Simulation summary

[DFT (LDA)] Al2SiS(110) [I-42d], 15.7 Å thick (remark: doubtful: it includes the strain energy of another functional's geometry): surface energy = 0.88 J/m2
[HSEsol] In2SnTe [I-42d], neutral antisite indium on the tin sublattice, supercell size: 32 atoms: largest spin moment on one atom = 0.201 μB
[DFT (LDA)] K2W2O7(010) [P21/c], 20.6 Å thick: ionization energy = 5.89 eV
[DFT-PBEsol] GdFe2B2(100) [I4/mmm], 3.6 Å thick: work function = 3.08 eV
[DFT-HSE06] Sn3Ge3SeS3Te2 [Cm]: calculated band gap = 0.33 eV
[MACE-MPA-0 (machine-learned potential)] RbKBrI [P4/mmm]: energy of formation = -1.75 eV/atom
[PET-OMat-S (machine-learned potential)] BaCu2Ga5 [Immm]: volume = 19.4 Å³/atom
[r2SCAN+SOC] AuSnBi2 [Pmmn]: density of states within about 0.2 eV of the Fermi level = 0.497 states/eV per atom
[DFT-r2SCAN] Sn3Ge2Si7 [Cm], neutral tin vacancy (next to 1 Ge, 1 Si and 2 Sn), supercell size: 36 atoms: density of states within about 0.4 eV of the Fermi level = 0.119 states/eV per atom
[DFT-PBEsol] Y2RhSn [P21/m]: volume = 24.0 Å³/atom
[optB88-vdW] Nb2CoRuAl [C2/c] (remark: doubtful: it includes the strain energy of another functional's geometry): energy of mixing from Nb2Co2Al and Nb2Ru2Al in the Immm structure = -6.086 meV/atom
[DFT-HSE06] Ti2C [Fd-3m]: density of states within about 0.4 eV of the Fermi level = 0.318 states/eV per atom
[DFT-PBEsol] Ti2CrCo(110) [P4/mmm], 6.3 Å thick: calculated band gap = 0.00 eV
[DFT-r2SCAN] Sc2Pd4ZnIn [R-3m], magnesium at the scandium position, 1 out of 8: substitution energy = 0.76 eV
[r2SCAN+SOC] YPdAuAg(100) [I-4m2], 6.2 Å thick: density of states within about 0.2 eV of the Fermi level = 0.710 states/eV per atom
[DFT-HSE06] HfAlC2 [P4/mmm], Sn substituting for Al, 1 in 8: substitution energy = 1.37 eV
[DFT-r2SCAN] Ca2NiAgC [P4/mmm], neutral antisite carbon on the nickel sublattice, supercell size: 30 atoms: density of states within about 0.4 eV of the Fermi level = 0.399 states/eV per atom
[N12] Mg2ScTi3S8 [R-3m], neutral titanium vacancy, 28-atom supercell, referenced to the pure elements (remark: doubtful: it includes the strain energy of another functional's geometry): defect formation energy = 3.40 eV
[DFT-r2SCAN] IrNi5 [C2/m], (100) surface, 15.0 Å film: net moment = 0.82 μB/atom
[optB88-vdW] Y4SiGeS2(100) [I-4m2], 11.3 Å thick: density of states within about 0.2 eV of the Fermi level = 0.225 states/eV per atom
[PBE0-1/3] alpha-K2ZnBr4 [P21/m], copper at the zinc position, 25% Cu-doped (remark: doubtful): calculated widest gap near the Fermi level = 3.623 eV
[DFT-HSE06] InGa2AlO6 [R-3]: calculated smallest direct gap = 4.686 eV, hole mass (harmonic mean over directions) = 1.715 m_e
[DFT-r2SCAN] CsBeF3 [P212121]: volume = 18.3 Å³/atom; vs lab value: CsBeF3 (Pnma): volume = 18.54 Å³/atom (diffraction)
[DFT-PBEsol] Fe3Ge [Pm-3m], cadmium at the iron position, 1 out of 24: substitution energy = 1.94 eV
[DFT-r2SCAN] In3SbS6 [P21/m], silicon at the antimony position, 1 out of 4: lattice constant a = 10.76 Å, lattice constant b = 3.875 Å, lattice constant c = 12.69 Å, change in volume per atom = 0.437 %
[DFT-r2SCAN] Sc5Te8 [C2/m], neutral scandium vacancy (site 1 of 3), supercell size: 26 atoms: mean outward shift of the defect site's first shell of neighbours = 0.005 Å, largest shift of a host atom = 0.141 Å
[PET-OMAD-S+D3(BJ) (machine-learned potential)] Sc2Se3 [P-3m1]: elastic constant C44 = 10.31 GPa, Poisson's ratio (Hill average) = 0.301
[DFT-r2SCAN] Ca2NbN3 [C2/c], (001) surface, 10.5 Å film: surface energy = 1.46 J/m2
[sX-LDA] SnO(010) [P212121], 5.4 Å thick: calculated band gap = 2.51 eV; vs lab value: bulk SnO (P4/nmm): band gap = 0.7 eV (indirect, approximate)
[MACE-MPA-0 (machine-learned potential)] Cd4O2TeSe [I-4]: energy of formation = -0.78 eV/atom
[DFT-HSE06] Ta2Ru [P4/mmm]: density of states within about 0.2 eV of the Fermi level = 0.526 states/eV per atom
[PET-MAD-S 1.6 (machine-learned potential)] PtSi2 [Pnnm]: volume = 16.0 Å³/atom